{"compound": "ordered In0.25Ga0.25Al0.5N", "space_group": "Pm, monoclinic", "system": "Vac_In⁰, 32-atom cell", "method": "DFT-PBEsol", "average outward displacement of the defect's nearest neighbors [Å]": 0.044, "maximum atomic displacement in the host lattice [Å]": 0.156}
{"compound": "LiRh(11-20) surface", "space_group": "P-6m2, hexagonal", "system": "7.9 Å film", "method": "DFT-PBEsol", "remark": "doubtful", "density of states N(E) averaged over approximately E_F ± 0.2 eV [states/eV per atom]": 0.909}
{"compound": "In2AlGa3Sb2As4", "space_group": "C2, monoclinic", "method": "hybrid DFT (HSE06)", "remark": "doubtful: it includes the strain energy of another functional's geometry", "formation energy referenced to the Imm2 phases of InAl2SbAs2 and InGa2SbAs2 [meV per atom]": 6.462}
{"compound": "MgCuO2", "space_group": "Amm2, orthorhombic", "method": "MACE-MPA-0 (machine-learned potential)", "volume per atom [Å^3/atom]": 11.2}
{"compound": "InSbSeTe2", "space_group": "R3m", "system": "sheet, 2 layers", "method": "vdW-DF-C09", "remark": "doubtful", "conduction band minimum below the vacuum level [eV]": 4.23}
{"compound": "ZrSnSe4", "space_group": "P2/m", "method": "PBE+D3(BJ)", "average layer spacing d_avg [Å]": 5.960}
{"compound": "C11b NbSi2", "space_group": "I4/mmm, tetragonal", "method": "DFT-PBE", "density of states N(E) averaged over approximately E_F ± 0.4 eV [states/eV per atom]": 0.339}
{"compound": "W2MoS6", "space_group": "Cm", "method": "PBE+D3(BJ)", "E_f [eV atom⁻¹]": -0.98}
{"compound": "ScVGe4(110) surface", "space_group": "F222, orthorhombic", "system": "8.7 Å film", "method": "DFT (LDA)", "WF [eV]": 4.12}
{"compound": "Ta2CAl(11-20) surface", "space_group": "R-3m, rhombohedral", "system": "6.2 Å film", "method": "DFT-PBEsol", "average nearest-neighbour interatomic distance [Å]": 2.284, "distance between the top and bottom atomic planes of the slab [Å]": 4.649, "min. internuclear distance [Å]": 2.077}
{"compound": "InAlS3(10-10) surface", "space_group": "P6_3/mmc, hexagonal", "system": "10.2 Å film", "method": "DFT-PBEsol", "conduction band minimum below the vacuum level [eV]": 4.69}
{"compound": "Sn2CGe(11-20) surface", "space_group": "R3m, rhombohedral", "system": "7.8 Å film", "method": "PET-OMat-S (machine-learned potential)", "surface energy per unit area [J/m²]": 0.48}
{"compound": "HgSbTe2(11-20) surface", "space_group": "P-6m2, hexagonal", "system": "10.3 Å film", "method": "DFT-PBE", "remark": "doubtful", "density of states N(E) averaged over approximately E_F ± 0.2 eV [states/eV per atom]": 0.301}
{"compound": "sphalerite-type CdTe(110) surface", "system": "4.7 Å film", "method": "LAK", "valence band maximum below the vacuum level [eV]": 5.57, "lab value": "ionisation energy = 5.8 eV ((110) face)"}
{"compound": "NbHfSe2Te2", "space_group": "P2/m, monoclinic", "system": "two-dimensional crystal, 2 layers", "method": "DFT (LDA)", "calculated band gap [eV]": 0.00}
{"compound": "CoAgAs4", "space_group": "R-3m, rhombohedral", "method": "PBE+SOC", "density of states N(E) averaged over approximately E_F ± 0.4 eV [states/eV per atom]": 0.477}
{"compound": "SrZn3Cu2", "space_group": "P6/mmm, hexagonal", "method": "PW91", "density of states N(E) averaged over approximately E_F ± 0.4 eV [states/eV per atom]": 0.474}
{"compound": "ordered Sc0.25Al0.75N", "space_group": "P-43m, cubic", "method": "DFT-PBEsol", "lattice parameter a [Å]": 4.500, "theoretical density [g cm⁻³]": 3.316, "average nearest-neighbour interatomic distance [Å]": 1.934, "avg. distance from Sc to its 4 NNs [Å]": 2.048}
{"compound": "ordered MoTe0.5S1.5", "space_group": "Cm, monoclinic", "system": "two-dimensional crystal, 1 layer", "method": "PET-OMAD-S+D3(BJ) (machine-learned potential)", "energy of cleavage [J/m²]": 0.91}
{"compound": "6R-TaS2", "space_group": "R3m, rhombohedral", "system": "two-dimensional crystal, 1 layer", "method": "DFT (r2SCAN)", "WF [eV]": 5.12, "lab value": "TaS2 (P63/mmc): work function = 5.6 eV"}
{"compound": "PbSnSTe", "space_group": "R3m, rhombohedral", "method": "PET-MAD-S 1.6 (machine-learned potential)", "remark": "without LO-TO splitting", "ω_max(Γ) [1/cm]": 162}
{"compound": "InGa2PAs2(11-20) surface", "space_group": "P3m1, trigonal", "system": "8.2 Å film", "method": "DFT-PBE", "calculated minimum direct band gap [eV]": 1.145}
{"compound": "ordered In0.5Ga0.5Sb0.5P0.5", "space_group": "Cm, monoclinic", "method": "DFT-PBEsol", "formation energy referenced to the P3m1 phases of InGaSb2 and InGaP2 [meV per atom]": 3.643}
{"compound": "ordered Mg0.5Cd0.5GeP2", "space_group": "I-4, tetragonal", "method": "DFT-PBE", "E_f [eV atom⁻¹]": -0.23}